Calculated properties

We ran GGA-PBE on rhombohedral AuGaPAs (space group R3m) and found that its formation enthalpy is -0.07 eV per atom.

We ran GFN1-xTB (tight binding) on orthorhombic Mo₃ReS₈ (space group Imm2) and found that its electronic DOS in a window of about ±0.4 eV centered on the Fermi energy is 0.240 states/eV per atom.

Experimentally, unstrained TiO2 (rutile, P42/mnm) has a highest zone-centre phonon of 826 cm⁻¹ (Raman). When rutile TiO2 (space group P42/mnm) (+3.6% shear strain between [110] and [001]) is calculated with PET-OMAD-S+D3(BJ) (machine-learned potential) (remark: without LO-TO splitting), the top zone-centre optical mode is 801 cm⁻¹.

We ran MACE-MPA-0 (machine-learned potential) on orthorhombic HfZrMoN₃ (space group Imm2) (remark: without LO-TO splitting) and found that its top zone-centre optical mode is 657 cm⁻¹.